First-principles data

Calculations on orthorhombic LiSScTe (Pmm2, No. 25) with r2SCAN0 (remark: doubtful: the step to a band edge, which was taken from another method's bands, may not hold here) yield a calculated VBM–CBM gap of 1.52 eV.

Calculations on trigonal Ge3Pb (P3m1, No. 156) with DFT-r2SCAN yield a calculated VBM–CBM gap of 0.00 eV.

With PBEsol0, we obtain for orthorhombic CaCl2O2Ti (Pmm2, No. 25) a calculated VBM–CBM gap of 3.42 eV.

Calculations on B2 AlIr (-1% [111] uniaxial strain) with DFT-PBE yield a calculated VBM–CBM gap of 0.00 eV.

With DFT-PBE, we obtain for monoclinic MoPtSi4Ti2 (Pm, No. 6) a calculated VBM–CBM gap of 0.00 eV.

With HSEsol, we obtain for trigonal SSe5V2Zr (P3m1, No. 156) a calculated VBM–CBM gap of 0.00 eV.

With HSEsol, we obtain for a two-dimensional (2D) nanosheet of ordered TiS0.5Se1.5 a calculated VBM–CBM gap of 0.00 eV.

Calculations on tetragonal CoFe2Ni2 (I4mm, No. 107) with DFT-r2SCAN yield a calculated VBM–CBM gap of 0.00 eV.

With DFT-r2SCAN, we obtain for tetragonal ordered PbZr0.5Ti0.5O3 (P4/mmm, No. 123) a calculated VBM–CBM gap of 2.70 eV.

Calculations on orthorhombic AlB3N4 (Amm2, No. 38) (at p = 2 GPa) with DFT-HSE06 yield a calculated VBM–CBM gap of 3.78 eV.

Experiment gives Sb2SeTe2 (alloy, R-3m) a band gap of 0.38 eV (4.2 K, infrared transmission). With DFT-HSE06, we obtain for rhombohedral Sb2SeTe2 (R3m, No. 160) a calculated VBM–CBM gap of 0.65 eV.

Calculations on GaBP2 (P-4m2) (-3% biaxial strain in the (001) plane, other dimensions held) with B3LYP yield a calculated VBM–CBM gap of 1.29 eV.